MnHf(BO3)2 (R-3, #148); r2SCAN+U; largest atom-resolved magnetic moment 4.34 Bohr magnetons; magnetization 0.00 T; energy of the lowest non-ferromagnetic order relative to the ferromagnetic state 0.0 meV per magnetic atom
YZrCl7 (yttrium zirconium chloride) (R3, #146); r2SCAN+D4; ΔEf -2.30 eV atom⁻¹
Cs3YF6 (cesium yttrium fluoride) (Pm-3n, #223); r²SCAN; cell volume per atom 28.6 Å³/atom [measured: Cs3YF6 (I4/mmm): volume = 23.21 Å³/atom (diffraction)]
α-hexaboron monoxide; HSE06; calculated band-gap energy 2.81 eV
Ca2MnS3 (calcium manganese sulfide) (P-3m1, #164); r²SCAN; magnetic moment per atom 0.00 μB per atom
Cs3SrTlPb3 (C2/m); r²SCAN; volumetric mass density 5.66 g/cm3; E_hull (compound itself excluded from the hull) 25 meV per atom; E_coh 2.21 eV atom⁻¹
Na2GeTeO6 (R-3, #148); r²SCAN; volumetric mass density 5.45 g/cm3; E_coh 4.10 eV atom⁻¹
CaPtSi (calcium platinum silicide) (P213, #198); PBE; volumetric mass density 6.73 g/cm3; E_hull (compound itself excluded from the hull) -30 meV per atom; E_coh 4.98 eV atom⁻¹; electronic DOS g(EF) 0.20 per eV per atom
intermetallic Ac6CoIn2 (Immm, #71); r²SCAN; volumetric mass density 8.13 g/cm3; E_hull (compound itself excluded from the hull) 50 meV per atom; E_coh 3.65 eV atom⁻¹; electronic DOS g(EF) 0.86 per eV per atom
GeH3Cl (Cmc21); r2SCAN+rVV10; ΔEf -0.24 eV atom⁻¹
MgSO3·5H2O (Cm); r2SCAN+rVV10; ΔEf -1.31 eV atom⁻¹
BaCaSnS4 (Ama2); PBE; ΔEf -1.41 eV atom⁻¹
Li2BaZnSbAs (C2/m, #12); PBE; ΔEf -0.75 eV atom⁻¹
KAlSe2 (potassium aluminum selenide) (I-42d, #122); r2SCAN+rVV10; ΔEf -1.29 eV atom⁻¹
LuAgSn (P-62m); r²SCAN; ΔEf -0.53 eV atom⁻¹
Ta2VN3 (P-62m); r²SCAN; volumetric mass density 12.48 g/cm3; E_hull (compound itself excluded from the hull) 56 meV per atom; E_coh 7.13 eV atom⁻¹; electronic DOS g(EF) 0.04 per eV per atom